Calculated properties

TaMo (space group R-3m), +1.5% biaxial strain in the (0001) plane | EAM (force field) | strain energy Es: 8.825 meV atom⁻¹ | ⟨σ∥⟩ (tension positive): 5.599 GPa
Mg2 S1 Se1 (space group P-4m2), +0.5% uniaxial strain along [110] | vdW-DF2 | mean atomic volume: 26.3 Å^3/atom
Si2 Ti1 Zr1 (space group P2_1/m), +1% biaxial strain in the (100) plane | DFT (PBE) | mean atomic volume: 16.7 Å^3/atom
Ba2LaNbO6 (space group C2/m), -2.4% biaxial strain in the (001) plane | DFT (r2SCAN) | me*: 0.82 m₀
O4 Si1 Sn1 (space group I-4) | DFT (PBE) | frequency of the lowest Γ-point optical mode (negative values denote imaginary frequencies): 116.5 cm-1
Mo1 Pd1 Te4 (space group P-3m1), at 2 GPa | rev-vdW-DF2 | mean atomic volume: 24.4 Å^3/atom
C (space group Ia-3) | MACE-MPA-0 (machine-learned potential) | mean atomic volume: 5.5 Å^3/atom [observed: C (Fd-3m): volume = 5.67 Å³/atom (303 K, diffraction)]
Ba2 Ga1 O6 Ta1 (space group Fm-3m) | SevenNet-l3i5+D3(BJ) (machine-learned potential) | mean atomic volume: 13.3 Å^3/atom
low-temperature argyrodite Ag8SnSe6, +1.8% shear strain between [010] and [001] | DFT (PBE) | average nearest-neighbor distance: 2.607 angstrom | shortest Ag nearest-neighbour distance: 2.557 angstrom | longest center-to-vertex distance in the Ag coordination polyhedron: 3.587 angstrom
Cl1 O4 Sm1 Y2 (space group P4/mmm) | DFT (PBEsol) | electronic density of states near the Fermi level (within about 0.2 eV): 0.747 states/eV per atom | spin polarisation of the electronic states near the Fermi level: 100 % | largest on-site spin moment: 5.097 μB
Mg1 O3 Zn2 (space group P3m1), at 16 GPa | GW (G0W0 from PBE) | calculated minimum direct energy gap: 3.057 eV [observed: Mg1 O3 Zn2 (alloy, P63mc): band gap = 3.99 eV (film, optical transmission)]
Co1 Ni1 Si4 (space group R-3m), +2% uniaxial strain along [11-20], other dimensions held | MACE-MPA-0 (machine-learned potential) | strain energy Es: 4.422 meV atom⁻¹ | tension-positive uniaxial stress: 5.173 GPa